At the HSE06 level, CdPb3Sn2Se4Te2 [C2] shows an atomic volume of 29.6 A^3/atom.

According to r2SCAN, Ag2CdGeTe4 [I-4] has an atomic volume of 32.3 A^3/atom.

At the PBEsol level, HfGe2 [Cmcm] (+1.5% biaxial strain in the (001) plane) shows an atomic volume of 17.7 A^3/atom. In experiments on unstrained HfGe2 (Cmcm), the volume is 18.03 Å³/atom (diffraction).

According to MACE-MPA-0 (machine-learned potential), Ni3Si (trinickel silicide) [P63/mmc] has an atomic volume of 10.8 A^3/atom.

According to PET-OMAD-S (machine-learned potential), Pb2MgSe3 [P-3m1] has an atomic volume of 25.7 A^3/atom.

According to PBEsol, LaYAg2 [Fm-3m] has an atomic volume of 24.9 A^3/atom.

According to r2SCAN+rVV10+SOC, CdIn2GeN4 [I-42m] has an atomic volume of 14.2 A^3/atom.

According to optB88-vdW, Pb2CdSn3S6 [C2/m] has an atomic volume of 26.1 A^3/atom.